Q: What does DFT (PBEsol) give for Ga3Ti (111) (Pm-3m) (6.8 Å thin film)?
A: The density of states N(E) averaged over approximately EF ± 0.2 eV is 0.551 states/eV per atom.

Q: What does DFT-LDA give for TiHfGe2Si2 (110) (F222) (6.5 Å thin film)?
A: The density of states N(E) averaged over approximately EF ± 0.2 eV is 0.476 states/eV per atom.

Q: What does DFT (PBEsol) give for NbNO (100) (I4_1md) (3.9 Å thin film)?
A: The surface energy σ is 0.6 J m-2.

Q: What does MACE-MPA-0 (machine-learned potential) give for MoWGe2Si2 (Amm2)?
A: The bulk modulus K is 206 GPa.

Task: estimate the DFT (PBE) result for the neutral magnesium vacancy in orthorhombic magnesium silicon nitride (supercell size: 32 atoms).
Answer: average outward displacement of the defect's nearest neighbors 0.165 Å and maximum displacement of a host atom from its unrelaxed position 0.240 Å

Q: What does DFT (PBE) give for C54-titanium disilicide?
A: The unit cell dimension a is 4.802 Å, the lattice constant b is 8.253 Å and the c-axis length is 8.572 Å.
When it is measured, a = 4.8, b = 8.268, c = 8.552 Å (diffraction, on the paper's own axes).

Task: estimate the PET-OMat-S (machine-learned potential) result for Pb3SrLi4N4 (I-42m) (remark: doubtful: the cell and its end members may not have kept one structure).
Answer: excess enthalpy over a mechanical mixture of P42/mmc LiSrN and P42/mmc LiPbN -14.28 meV/atom

Q: What does r2SCAN+D3(BJ) give for a 2D form of molybdenum diselenide (P2_1/m) (4 layers thick)?
A: The work function is 5.4 eV.
Measurements on MoSe2 (phase not stated) find a work function of 4.3 eV (exfoliated monolayer on graphene/SiC, in ambient air, n-type, Kelvin probe microscopy).

Task: estimate the DFT (PBEsol) result for a sheet of Al4Te2SeS.
Answer: ionization potential (IP) 5.6 eV

Q: What does PET-OMat-S (machine-learned potential) give for L11 PtCo (10-10) (3.8 Å thin film)?
A: The surface energy σ is 1.9 J m-2.

Q: What does DFT-LDA give for a (110) surface slab of rhodium (thickness ≈ 8 Å, Cu substituted for the outermost Rh)?
A: The density of states N(E) averaged over approximately EF ± 0.2 eV is 1.411 states/eV per atom.

Q: What does HSE06@PBE give for ZnBaAsF (100) (P4/nmm) (8.4 Å thin film)?
A: The calculated lowest direct band-gap energy E_dir is 1.699 eV.

Q: What does PET-MAD-S 1.6 (machine-learned potential) give for LiSbTe2 (P-3m1)?
A: The bulk modulus K is 30 GPa.

Task: estimate the r2SCAN+rVV10 result for neutral hydrogen at an interstitial site in Pb2CrO5 (C2/m) (supercell size: 32 atoms).
Answer: calculated largest gap near EF 1.052 eV and calculated HOMO-LUMO energy gap ΔEHL 0.702 eV
In experiments on Pb2CrO5 (C2/m), the band gap is 2.4 eV (film, spectral photoconductivity).

Task: estimate the LAK result for γ-triphosphorus pentanitride (100) (3.9 Å thin film).
Answer: calculated lowest direct band-gap energy E_dir 0.292 eV

Q: What does DFT (PBE) give for GaTi3O6 (R3) (remark: doubtful: it includes the strain energy of another functional's geometry)?
A: The formation enthalpy is -2.5 eV/atom.

Task: estimate the HSE06@PBE result for neutral oxygen at an interstitial site in AlIn2N3 (P3m1) (supercell size: 24 atoms).
Answer: calculated largest gap near EF 1.428 eV and calculated HOMO-LUMO energy gap ΔEHL 1.428 eV

Q: What does DFT-LDA give for Pt6FeMn (Fm-3m) (remark: not the ground state)?
A: The density of states N(E) averaged over approximately EF ± 0.4 eV is 0.964 states/eV per atom, the degree of spin polarisation around EF is -5.82 % and the maximum spin magnetic moment on a single atom is 3.564 μ_B.

Task: estimate the PBE0 result for BiSnSbSe4 (R3m).
Answer: calculated lowest direct band-gap energy E_dir 0.940 eV

Task: estimate the r2SCAN meta-GGA result for quaternary Heusler AlCoFeV.
Answer: calculated energy band gap 0.0 eV

Q: What does PBE+D3(BJ) give for I substituting for Se (8-fold site) in Cu3Se2 (Cmm2) (1 in 12) (remark: doubtful: it includes the strain energy of another functional's geometry)?
A: The substitutional energy is 0.2 eV.

Q: What does r2SCAN meta-GGA give for strontium replacing barium in PtBaP (P2_13) (on 1 of 8 sublattice sites)?
A: The substitutional energy is 0.1 eV.

Q: What does DFT-LDA give for Zn4Se2TeS (I-42m)?
A: The bulk modulus K is 70 GPa.

Task: estimate the DFT (PBEsol) result for iron replacing cobalt in Sn2AuCoHf2 (R3m) (on 1 of 4 sublattice sites).
Answer: unit cell dimension a 4.391 Å, c-axis length 21.54 Å, average distance from the dopant site to its 8 nearest neighbors 2.609 Å and volume change per atom 0.361 %

Q: What does PET-MAD-S 1.6 (machine-learned potential) give for ordered Si0.5Sn0.5 (C2/m)?
A: The volume is 27 Å^3/atom.

Q: What does PW91 give for a (001) surface slab of iron monoboride (approximately 7 Å thick)?
A: The density of states N(E) averaged over approximately EF ± 0.2 eV is 0.812 states/eV per atom, the degree of spin polarisation around EF is -54.90 % and the maximum spin magnetic moment on a single atom is 1.722 μ_B.

Q: What does SevenNet-0+D3(BJ) (machine-learned potential) give for Ga substituting for Si (site 2 of 2) in ScSi2NbO8 (I-4m2) (1 in 6)?
A: The substitutional energy is 4.7 eV.

Q: What does r2SCAN meta-GGA give for B substituting for C in V2AlC MAX phase (P63/mmc) (1 in 8)?
A: The density of states N(E) averaged over approximately EF ± 0.4 eV is 0.522 states/eV per atom.

Task: estimate the DFT (PBE) result for body-centered cubic potassium (110) (7.5 Å thin film).
Answer: work function 2.4 eV
In the lab, it shows a work function of 2.39 eV (single crystal, (110) face).

Task: estimate the r2SCAN meta-GGA result for ordered Na0.75Li0.25H (Pm-3m).
Answer: volume 13 Å^3/atom

Q: What does DFT (PBE) give for CrTiP (10-10) (P-62m) (22.2 Å thin film) (remark: doubtful)?
A: The mean NN distance is 2.399 Å, the vertical distance between the film's topmost and bottommost nuclei is 20.80 Å and the separation of the closest pair of atoms is 2.275 Å.

Q: What does PBE0@PBE give for the (110) surface of chalcopyrite AgGaS2 (I-42d) (4.1 Å film)?
A: The calculated energy band gap is 4.3 eV.
Experiment gives bulk AgGaS2 (I-42d) a band gap of 2.73 eV (direct).